Within PBEsol, Ca6Zn5Sn (space group Immm) is found to have an average volume per atom of 24 A^3/atom.
Ba6Ti6PO17 (space group P1) was studied in LDA, where its calculated widest band gap in the vicinity of the Fermi level equals 0.402 eV and its calculated electronic gap between occupied and empty levels equals 0.000 eV.
A neutral O vacancy (next to 1 Mn and 2 Ti) in TiMnO4 (space group P2_1/c) (36-atom host supercell) was studied in DD-RSH-CAM, where its calculated electronic gap between occupied and empty levels equals 1.360 eV and its largest on-site spin moment equals 3.488 μB.
Within r²SCAN, 1T-Li2NiO2(0001) surface (14.8 Å thick film) is found to have a largest on-site spin moment of 1.626 μB.
Within r²SCAN, TiTaNbRu3(1 1 0) surface (space group P4mm) (4.3 Å thick film) is found to have an average DOS within approximately ±0.2 eV of the Fermi level of 0.773 states/eV per atom.
A Sr substitutional on La in BaLaO (space group P4/nmm) (1 out of 8) was studied in PBEsol, where its a-axis length equals 4.201 Å, its lattice constant c equals 12.66 Å, its doped-site bond distance d_avg, averaged over the 4 nearest neighbours equals 2.506 Å and its ΔV_atom/V_atom equals 1.735 %.
YAuSi (space group P6_3mc) was studied in r²SCAN, where its a-axis length equals 4.253 Å and its lattice constant c equals 7.915 Å. When it is measured, a = 4.288 Å (single crystal, single-crystal diffractometry).
Within r²SCAN, orthorhombic Sr2Si (space group Pnma) is found to have an a-axis length of 8.134 Å, a length of lattice vector b of 5.148 Å and a lattice constant c of 9.583 Å. When it is measured, a = 8.11, b = 5.15, c = 9.54 Å (diffraction, on the paper's own axes).
Within r2SCAN+SOC, Ti2NbPd (space group P4/mmm) is found to have an average DOS within approximately ±0.4 eV of the Fermi level of 0.944 states/eV per atom.
A Ta substitutional on Cu in La2Cu2O5 (space group Pbam) (1 out of 8) was studied in PBEsol (remark: doubtful: the average over energy may be far from the value at the Fermi level itself, and can even change the other way), where its average DOS within approximately ±0.4 eV of the Fermi level equals 0.187 states/eV per atom.
The (10-10) surface of Zr2Fe3Si (space group P63/mmc) (8.5 Å film) was studied in PBEsol, where its surface energy equals 2.7 J/m2.
CoMgIn3 (space group Pm-3m) was studied in mBEEF, where its average volume per atom equals 23 A^3/atom.
Sr2ZnWO6(1 0 0) surface (space group I4/m) (5.5 Å thick film) was studied in HSE06, where its calculated band gap equals 4.6 eV.
RbKFe2Se4 (space group C2) was studied in TPSSh, where its calculated widest band gap in the vicinity of the Fermi level equals 1.618 eV, its calculated electronic gap between occupied and empty levels equals 1.618 eV and its largest on-site spin moment equals 3.443 μB.
A neutral Ti interstitial in Ti6CuAl (space group P-6m2) (24-atom cell, from the pure elements) was studied in PET-MAD-S 1.6 (machine-learned potential), where its defect formation energy equals 2.2 eV.
A neutral O vacancy (site 2 of 3) in Sc6O5 (space group C2/m) (33-atom host supercell) was studied in r²SCAN, where its average DOS within approximately ±0.4 eV of the Fermi level equals 0.516 states/eV per atom.